Sn2GeSi (space group Pm) (-2% uniaxial strain along [001]) was studied in r²SCAN, where its atomic volume equals 27.6 A^3/atom.
orthorhombic TiMo (space group Cmmm, #65) was studied in EAM (force field) (remark: doubtful: it relaxed to a cell whose proportions differ from the given one's by over 8%), where its atomic volume equals 16.5 A^3/atom.
orthorhombic Ta$_{4}$NiAl$_{11}$ (space group C222, #21) was studied in MACE-MPA-0 (machine-learned potential), where its atomic volume equals 15.2 A^3/atom.
Within PET-OMat-S+D3(BJ) (machine-learned potential), monoclinic ordered Mg$_{0.375}$Zn$_{0.625}$O (space group Cm, #8) (uniaxially strained by -1% along [100]) is found to have an atomic volume of 12.0 A^3/atom.
InSnTe2 (space group P4/mmm) (-0.5% biaxial strain in the (001) plane) was studied in r²SCAN, where its atomic volume equals 31.2 A^3/atom.
Within PBEsol, monoclinic ordered ZnSe$_{0.5}$Te$_{0.5}$ (space group Pm, #6) is found to have an atomic volume of 24.9 A^3/atom.
Within PBE, Sr2Tl2NP (space group Pmmm) (at 1 GPa) is found to have an atomic volume of 28.6 A^3/atom.
Ga2Al3As5 (space group I-4m2) (+0.8% biaxial strain in the (001) plane) was studied in revPBE+D3(BJ), where its atomic volume equals 22.5 A^3/atom.
Within SevenNet-l3i5 (machine-learned potential), rhombohedral Co$_{3}$Cu$_{3}$Al$_{2}$ (space group R$\bar{3}$m, #166) is found to have an atomic volume of 11.9 A^3/atom.
trigonal MgCd$_{2}$O$_{3}$ (space group P$\bar{3}$m1, #164) (-1% equibiaxial strain in (0001)) was studied in MACE-MPA-0 (machine-learned potential), where its atomic volume equals 12.1 A^3/atom.
Within PBEsol, rhombohedral gadolinium oxide fluoride is found to have an atomic volume of 13.6 A^3/atom.
Within PBEsol, β-niobium subnitride (space group P$\bar{3}$1m, #162) (-2.4% equibiaxial strain in (0001)) is found to have an atomic volume of 12.8 A^3/atom.
Within PBEsol, SnS (space group F-43m) is found to have an atomic volume of 32.9 A^3/atom. In experiments on SnS (Pnma), the volume is 24.19 Å³/atom (diffraction).
rhombohedral TiV$_{2}$Ni$_{9}$ (space group R$\bar{3}$m, #166) was studied in PBE, where its atomic volume equals 11.3 A^3/atom.
Within r²SCAN, tetragonal ordered Sn$_{0.5}$Si$_{0.5}$O$_{2}$ (space group I4$_{1}$md, #109) is found to have an atomic volume of 10.0 A^3/atom.
Within PET-MAD-S 1.6 (machine-learned potential), tetragonal Pb$_{2}$CdSeTe$_{2}$ (space group I4mm, #107) (+2% equibiaxial strain in (001)) is found to have an atomic volume of 31.9 A^3/atom.
cubic BiPb$_{2}$TaO$_{6}$ (space group Fm$\bar{3}$m, #225) was studied in PBEsol, where its atomic volume equals 15.6 A^3/atom.
orthorhombic ordered Hf$_{0.5}$Ti$_{0.5}$Se$_{2}$ (space group Cmmm, #65) (uniaxially strained by +4.5% along [100]) was studied in vdW-DF-cx, where its atomic volume equals 24.5 A^3/atom.
hexagonal LaRe$_{3}$Si$_{2}$ (space group P6/mmm, #191) (+3% equibiaxial strain in (0001)) was studied in PBEsol, where its atomic volume equals 17.6 A^3/atom.
Within LDA, monoclinic In$_{4}$HfZrSi$_{2}$O$_{14}$ (space group Cm, #8) is found to have an atomic volume of 13.1 A^3/atom.
Within WC, monoclinic In$_{3}$GaP$_{2}$As$_{2}$ (space group Cm, #8) is found to have an atomic volume of 25.8 A^3/atom.
Within PET-OMAD-S (machine-learned potential), luzonite Ga3AlAs4 (space group P-43m) is found to have an atomic volume of 22.8 A^3/atom.
Within rigid-ion Morse (force field), orthorhombic ZrSi$_{3}$O$_{8}$ (space group Fmm2, #42) (uniaxially strained by -3% along [001]) is found to have an atomic volume of 21.0 A^3/atom.
Within PBE, cubic LaIr$_{2}$ (space group Fd$\bar{3}$m, #227) (uniaxially strained by +2.4% along [110]) is found to have an atomic volume of 19.5 A^3/atom. When unstrained LaIr2 (Fd-3m) is measured, the volume is 18.92 Å³/atom (diffraction).